formula	space group	case	method	remark	result	experiment
Sr₂CoZnO₂Se₂	P3m1, trigonal	under uniaxial strain of -1% in the [112̄0] direction	HSE06	not the ground state	theoretical band gap 2.61 eV	-
Sr2MnO2Cl2	I4/mmm	-	r2SCAN	-	volume 18.6 Å³ per atom	-
Pt₂SSe₂Te	P3m1, trigonal	-	r2SCAN+rVV10+SOC	-	density of states within about 0.2 eV of the Fermi level 0.259 states/eV per atom	-
PtNiRu₂	P4/mmm, tetragonal	-	r2SCAN	-	volume 13.3 Å³ per atom	-
H₂AlCoO₄	Cm, monoclinic	-	rVV10	-	volume 8.3 Å³ per atom	-
HfZr₂S₂Se₄	P3m1, trigonal	-	TASK	-	mean electron mass 0.60 electron masses	-
Mg₂Cd₃S₅	R3̄m, rhombohedral	ε_biax = -1% in the (101̄0) plane	r2SCAN	without LO-TO splitting	top optical phonon 369 cm⁻¹	-
Cu₂ZnI₄	I4̄2m, tetragonal	-	DD-RSH-CAM	-	theoretical smallest direct gap 4.171 eV	Cu2ZnI4 (I-42m): band gap = 3.1 eV (film, optical absorption)